* orthorhombic ZrCuTlSe3 (Cmcm, #63), temperature: 300: r2SCAN+rVV10 lattice thermal conductivity along c at 300 K by the Boltzmann equation in r2SCAN 1.43 W/(m K); vs observed: thermal conductivity 0.88 W/(m K) (295 K)
* cubic BiHgBaNa (F-43m, #216), temperature: 300, bands: hse06, carriers: holes, doping: 19: strained cells' levels (r2SCAN, without spin-orbit coupling) holes' deformation potential 1.0 eV
* orthorhombic Fe2Li4TeO8 (Pbam, #55): r2SCAN+U net magnetic moment 0.00 μB/atom
* rhombohedral Sn29Zn5Ba4Cs2 (R3, #146), temperature: 300: r2SCAN+rVV10 lattice thermal conductivity along c at 300 K by the Boltzmann equation in r2SCAN 0.54 W/(m K)
* Hf2Al4C5 (R-3m): r2SCAN meta-GGA volume 11.8 Å³/atom
* hexagonal AlYSi (P-6m2, #187): r2SCAN meta-GGA shear modulus 64 GPa, Young's modulus 154 GPa
* EuGe2-type BaSi2: r2SCAN meta-GGA formation energy -0.42 eV/atom; vs observed: BaSi2 (Pnma): formation enthalpy -140 kJ/mol (powder, Knudsen effusion vapour pressures)
* PtGeS (P213): r2SCAN meta-GGA formation energy -0.65 eV/atom
* tetragonal BeRu4Ti2Si(102) surface (I41/amd, #141): r2SCAN meta-GGA work function 4.58 eV
* monoclinic NiBr2O6 (P21, #4): r2SCAN+U volume 14.1 Å³/atom
* tetragonal Cd4TeSeS2 (I-42m, #121): a model fitted to full electron-phonon transport (PBEsol, on bands fitted to HSE06's, with spin-orbit coupling) (remark: not converged) best power factor with holes, as a mean over directions, by a model fitted to full matrix elements 6.2 μW/(cm K²)
* tetragonal Mg5O6 (I4/mmm, #139): r2SCAN meta-GGA formation energy -2.50 eV/atom